## ordered PtS0.5Se0.5Te [Pm], biaxially strained by -1% in the (001) plane
rev-vdW-DF2 results
maximum distance from S to its first-shell neighbors: 2.503 Å
strain component in the direction normal to (001): 0.729 %

## NiPd [R-3m], biaxially strained by -2% in the (0001) plane
GGA-PBEsol results
unit cell dimension a: 2.603 Å
unit-cell edge length c: 12.71 Å
mass density: 11.03 g/cm^3
⟨dNN⟩: 2.597 Å
shortest Pd nearest-neighbour distance: 2.597 Å
maximum distance from Pd to its first-shell neighbors: 2.603 Å

## Ti2NbVN4 [Pmmm], -1% biaxial strain in the (001) plane
r²SCAN results
electronic density of states near the Fermi level (within about 0.2 eV): 0.549 states/eV per atom
strain energy Es: 3.748 meV atom⁻¹
mean in-plane stress σ∥ (positive = tensile): -6.036 GPa

## TaGe [F-43m]
revPBE results
remark: without LO-TO splitting
top zone-centre optical mode: 241 cm^-1

## Sb2S3, atomically thin sheet
LAK results
computed electronic band gap: 1.63 eV

## Os2GdSi2 [I4/mmm]
r2SCAN+rVV10 results
electronic density of states near the Fermi level (within about 0.2 eV): 0.548 states/eV per atom
spin polarization near EF: -11.84 %
maximum local spin moment: 6.824 Bohr magnetons

## ordered Ba0.5Ca0.5CdO2 [P4/mmm]
GGA-PBE results
ΔEf: -1.68 eV/atom

## SnMgO2 [P4/nmm]
PBE+D3(BJ) results
ΔEf: -1.85 eV/atom

## NiFe [R-3m]
GGA-PBEsol results
ΔEf: 0.01 eV/atom

## Ta2Si2CGe3 [Cmm2]
DFT-LDA results
mass density: 8.594 g/cm^3
⟨dNN⟩: 2.273 Å
unit cell dimension a: 8.516 Å
unit-cell edge length b: 16.07 Å
unit-cell edge length c: 3.660 Å
mean distance between the Ta site and its first-shell neighbors: 2.335 Å

## CrIn2O6 [P-31m], [0001] axis strained uniaxially by +3%
GGA-PBE results
computed electronic band gap: 0.59 eV

## ordered Si0.5Ge0.125Sn0.375 [P2]
r²SCAN results
unit cell dimension a: 5.867 Å
unit-cell edge length b: 5.922 Å
unit-cell edge length c: 5.878 Å
mass density: 4.400 g/cm^3
⟨dNN⟩: 2.488 Å
lattice parameter β (conventional cell): 90.36 °

## EuZn2Ge2 [I4/mmm], at 0.5 GPa
GGA-PBEsol results
remark: doubtful
electronic density of states near the Fermi level (within about 0.2 eV): 0.508 states/eV per atom
spin polarization near EF: 26.69 %

## ordered Hf2.5Ti0.5CN2 [P-3m1]
LDA (VWN) results
electronic density of states near the Fermi level (within about 0.4 eV): 0.272 states/eV per atom

## BaSi [Cmcm], -3% biaxial strain in the (001) plane
SevenNet-0 (machine-learned potential) results
strain energy Es: 7.504 meV atom⁻¹
mean in-plane stress σ∥ (positive = tensile): -1.328 GPa

## Al4Cu2NiPt [Pmmm]
GGA-PBE results
maximum distance from Al to its first-shell neighbors: 3.145 Å

## Cu7InO4 [P2/m]
HSEsol results
computed electronic band gap: 0.85 eV

## ZrGeTe [P4/nmm], [001] axis strained uniaxially by +1.2%
DFT-LDA results
volume per atom: 20.7 Å^3/atom
lab value: unstrained ZrGeTe (P4/nmm): volume 21.42 Å³/atom (diffraction)

## HfZnP2 [R3m], under 4 GPa pressure
GGA-PBE results
unit cell dimension a: 3.989 Å
unit-cell edge length c: 18.93 Å
mass density: 5.842 g/cm^3
⟨dNN⟩: 2.395 Å
shortest Hf nearest-neighbour distance: 2.414 Å
maximum distance from Hf to its first-shell neighbors: 2.508 Å

## RhRu [R-3m]
GGA-PBEsol results
mass density: 12.62 g/cm^3
⟨dNN⟩: 2.646 Å
unit cell dimension a: 2.667 Å
unit-cell edge length c: 26.15 Å
mean bond length between the Rh site and its 12 nearest neighbours: 2.679 Å

## ordered Cd0.5Hg0.5S [R3m], [11-20] axis strained uniaxially by -0.5%
HSE06@PBE results
computed minimum vertical band gap: 0.965 eV

## MnCu3 [Pmmm], lattice fixed to that of Cu3Zn
GGA-PBEsol results
net magnetization: 0.91 Bohr magnetons per atom

## FeCoB [Ima2], biaxially strained by -0.8% in the (001) plane
GGA-PBEsol results
net magnetization: 0.95 Bohr magnetons per atom

## CrCoTa [P3m1]
RPBE results
net magnetization: 1.08 Bohr magnetons per atom

## WHfTaC3 [Imm2]
MACE-MPA-0 (machine-learned potential) results
lowest zone-centre optic mode frequency (negative when imaginary): 56.40 cm^-1

## NbAs [I4_1md]
DFT-LDA results
volume per atom: 16.9 Å^3/atom
lab value: volume 17.39 Å³/atom (diffraction)

## ordered In0.5Ga0.5N [P3m1]
GGA-PBE results
remark: without LO-TO splitting
top zone-centre optical mode: 619 cm^-1

## ordered AlTe0.25Se0.25S0.5 [P3m1]
PBE+D3(BJ) results
remark: without LO-TO splitting
top zone-centre optical mode: 467 cm^-1

## SnSrSi2 [P4/mmm], under 0.5 GPa pressure
PBE+SOC results
computed electronic band gap: 0.00 eV

## Ga4NAsSb2 [R3m]
MACE-MPA-0 (machine-learned potential) results
remark: without LO-TO splitting
top zone-centre optical mode: 531 cm^-1

## NiAs-type MnSb [P63/mmc]
GGA-PBEsol results
lowest zone-centre optic mode frequency (negative when imaginary): 125.0 cm^-1

## NiBr2, atomically thin sheet
PBEsol+U results
remark: without LO-TO splitting
top zone-centre optical mode: 235 cm^-1